DFT results

Calculations on Pb substituting for Sr in infinite-layer SrCuO2 (P4/mmm) (1 in 8) with HSE06 hybrid DFT yield a density of states N(E) averaged over approximately EF ± 0.4 eV of 0.145 states/eV per atom.

Calculations on the (110) surface of CrMnAl2 (P4mm) (6.1 Å film) with vdW-DF2 (remark: doubtful: it includes the strain energy of another functional's geometry) yield a surface energy of 1.32 J/m^2.

With HSE06 hybrid DFT, we obtain for a (11-20) slab of CrZnLa₂O₆ (R-3, No. 148) (film thickness 5.5 Å) an ionization potential (IP) of 5.96 eV.

With SevenNet-0 (machine-learned potential), we obtain for CrMgRbF₆ (P312, No. 149) (remark: without LO-TO splitting) a highest-frequency Γ mode without LO–TO splitting of 497 cm-1.

Calculations on the Ge_Co defect in B2 FeCo (Pm-3m, No. 221) (1 in every 16 substituted) with r2SCAN meta-GGA yield a substitution energy of 1.22 eV.

Calculations on the S_N defect (site 3 of 3) in ordered Sr₀.₅Ca₀.₅TiN₂ (P4mm, No. 99) (1 in every 16 substituted) with HSE06 hybrid DFT yield a computed largest spacing between adjacent energy levels near the Fermi level of 1.822 eV and a computed energy gap between occupied and unoccupied states of 0.000 eV.

Calculations on TiAg₂MgS₄ (I-4, No. 82) with PET-OMAD-S (machine-learned potential) yield an average volume per atom of 21.9 Å^3/atom.

Calculations on a (110) slab of Ga₂ScLa (Fm-3m, No. 225) (film thickness 10.0 Å) with DFT (PBEsol) yield a surface energy of 1.08 J/m^2.

With DFT (PBEsol), we obtain for the v_Al⁰ defect (site 1 of 2) in Al₄MgO₇ (C2/c, No. 15) (48-atom supercell) a total magnetic moment per cell of 3 μB and a largest atomic spin magnetic moment of 0.692 μB.

In the lab, FeSi (P213) shows a band gap of 0.06 eV (B20, approximate value). With r2SCAN+rVV10, we obtain for B20 FeSi a computed largest spacing between adjacent energy levels near the Fermi level of 0.333 eV and a computed energy gap between occupied and unoccupied states of 0.333 eV.

Calculations on the As_Se defect (next to 1 Hf and 2 Ti) in a sheet of VTi₂Hf₂Se₁₀ (doped with 5% arsenic) with HSE06 hybrid DFT yield a density of states N(E) averaged over approximately EF ± 0.4 eV of 0.114 states/eV per atom.

Calculations on the Co_Ti defect in A15 IrTi₃ (Pm-3n, No. 223) (1 in every 24 substituted) with r2SCAN meta-GGA yield a substitution energy of 0.07 eV.

With DFT (PBEsol), we obtain for a (110) slab of Ru₂MoNb₃ (P4/mmm, No. 123) (film thickness 9.0 Å) a surface energy of 2.55 J/m^2.

With DFT (PBEsol), we obtain for YLaO₃ (Pmn2₁, No. 31) a formation energy from the elements of -3.47 eV per atom.

Calculations on the Ba_Fr defect in Fr₂HCl (R-3m, No. 166) (1 in every 14 substituted) with DSH (remark: doubtful) yield a total magnetic moment per cell of 1 μB.

Calculations on a (100) slab of PtCo₂ (Pnma, No. 62) (film thickness 7.7 Å) with HSE06 hybrid DFT yield a computed bandgap of 0.00 eV.

In the lab, Rh2TbGe2 (I4/mmm) shows a = 4.114, c = 10.3 Å (diffraction). With DFT (PBEsol), we obtain for Rh₂TbGe₂ (I4/mmm, No. 139) an a of 4.085 angstrom, a c-axis length of 10.27 angstrom, a ρ_calc of 9.888 g/cm3, a mean nearest-neighbour (NN) spacing of 2.574 angstrom and a shortest interatomic distance d_min of 2.430 angstrom.

With DFT (PBEsol), we obtain for AlCr₅V₆ (Immm, No. 71) a density of states N(E) averaged over approximately EF ± 0.4 eV of 0.908 states/eV per atom, a Voigt–Reuss–Hill shear modulus of 68.87 GPa, a polycrystalline Young's modulus (Hill) of 187.2 GPa and a Poisson's ratio (Hill) of 0.359.

With HISS, we obtain for ordered Hf₀.₂Ti₀.₈Te₂ (P-3m1, No. 164) a density of states N(E) averaged over approximately EF ± 0.4 eV of 0.253 states/eV per atom.

With SG4, we obtain for a (11-20) slab of CuSr₂O₂Br (R-3m, No. 166) (film thickness 4.0 Å) an ionization potential (IP) of 3.11 eV.

With r2SCAN meta-GGA, we obtain for the Rh_Sn defect in chalcopyrite SnCdAs₂ (1 in every 8 substituted) an a of 6.130 angstrom, a c-axis length of 11.86 angstrom, an average distance from the dopant site to its 4 nearest neighbors of 2.366 angstrom and a volume change per atom of -1.957 %.

Calculations on a sheet of CoMg₂Br₆ (P-31m, No. 162) (layer count 1) with HSE06 hybrid DFT yield an electron affinity of 4.04 eV.

With DFT-LDA, we obtain for Sn₂In₆Mg (P-3m1, No. 164) a lowest zone-center optical phonon frequency (negative if imaginary) of 18.60 cm-1.

With r2SCAN meta-GGA, we obtain for SnCu₃Sb (P2₁/m, No. 11) a bulk modulus B0 of 95 GPa.